Computed values

Task: estimate the HSEsol result for hexagonal KIF2 (space group P63/mmc, hexagonal).
Answer: computed band gap Eg 2.93 eV

Q: What does HSE06 hybrid DFT give for triclinic KCdSbI5Br (space group P1, triclinic)?
A: The computed band gap Eg is 3.14 eV.

Task: estimate the AM05 result for hexagonal LiBa2CuAs2 (space group P-6m2, hexagonal).
Answer: computed band gap Eg 0.38 eV

Q: What does HISS give for monoclinic TlBr2I (space group C2/m, monoclinic)?
A: The computed band gap Eg is 2.89 eV.

Task: estimate the DD-r2SCANH result for Ba2CaO3 (space group C2/c) (+2.4% shear strain between [001] and [010]).
Answer: computed band gap Eg 5.69 eV

Q: What does PBEsol0 give for rhombohedral CdAlSbSe (space group R3m, rhombohedral) (biaxially strained by -3.6% in the (0001) plane, cell otherwise fixed)?
A: The computed band gap Eg is 1.79 eV.

Task: estimate the HISS result for transjordanite (dinickel phosphide).
Answer: computed band gap Eg 0.00 eV
Experiment gives Ni2P (P-62m) a band gap of 0 eV (metallic, no gap).

Q: What does HSE12s give for trigonal Ba3SrTa2O9 (space group P-3m1, trigonal) ((0001) plane strained biaxially by +2%)?
A: The computed band gap Eg is 4.97 eV.

Q: What does HSE06 hybrid DFT give for cubic Cr8N (space group Fm-3m, cubic)?
A: The computed band gap Eg is 0.00 eV.

Q: What does B3LYP give for In3GaN4 (space group I-42m) (+2% biaxial strain in the (001) plane)?
A: The computed band gap Eg is 1.17 eV.

Task: estimate the HSE06 hybrid DFT result for orthorhombic Ta6NiPt3 (space group Amm2, orthorhombic) ((100) plane strained biaxially by +0.75%).
Answer: computed band gap Eg 0.00 eV

Q: What does r2SCAN+D3(BJ)-ATM give for tetragonal NbSbP2O10 (space group P4mm, tetragonal)?
A: The computed band gap Eg is 2.29 eV.

Task: estimate the HSE06 hybrid DFT result for trigonal Nb2W3Mo4 (space group P-3m1, trigonal) ((0001) plane strained biaxially by +1%).
Answer: computed band gap Eg 0.00 eV

Task: estimate the DFT-LDA result for tetragonal CeCuOS (space group P4/nmm, tetragonal).
Answer: computed band gap Eg 0.00 eV

Task: estimate the DFT (PBEsol) result for rhombohedral ordered HgSe0.5Te0.5 (space group R3m, rhombohedral) (biaxially strained by +4.5% in the (11-20) plane, cell otherwise fixed).
Answer: computed band gap Eg 0.00 eV

Task: estimate the r2SCAN meta-GGA result for tetragonal CuGaCl4 (space group I-4, tetragonal) (biaxially strained by +2% in the (001) plane, cell otherwise fixed).
Answer: computed band gap Eg 2.40 eV

Q: What does revM11 give for BaY2O4 (space group Fd-3m) (+1.5% biaxial strain in the (110) plane)?
A: The computed band gap Eg is 9.78 eV.

Q: What does HISS give for monoclinic ZrTaV10 (space group C2/m, monoclinic)?
A: The computed band gap Eg is 0.00 eV.

Q: What does HSE06+D3(BJ) give for rhombohedral Nb3MoS8 (space group R3m, rhombohedral) ((0001) plane strained biaxially by +3%)?
A: The computed band gap Eg is 0.00 eV.

Task: estimate the DFT-LDA result for rhombohedral AsAt3 (space group R-3, rhombohedral).
Answer: computed band gap Eg 1.61 eV

Q: What does HISS give for Li4Ta3NbO12 (space group Im-3m)?
A: The computed band gap Eg is 4.30 eV.
In the lab, LiNb0.25Ta0.75O3 (alloy, R3c) shows a band gap of 4.18 eV (diffuse reflectance).

Task: estimate the HSE06 hybrid DFT result for tetragonal CeSnO4 (space group P4/nmm, tetragonal) ((2+2) SL).
Answer: computed band gap Eg 2.28 eV

Task: estimate the r2SCAN meta-GGA result for tetragonal SrAl2 (space group I41/amd, tetragonal) (using the SrZn2 cell parameters).
Answer: computed band gap Eg 0.00 eV

Q: What does HSE06+D3(BJ) give for monoclinic bismuth(III) selenide (space group C2/m, monoclinic)?
A: The computed band gap Eg is 0.85 eV.
Experimentally, Bi2Se3 (tetradymite type, R-3m) has a band gap of 0.28 eV.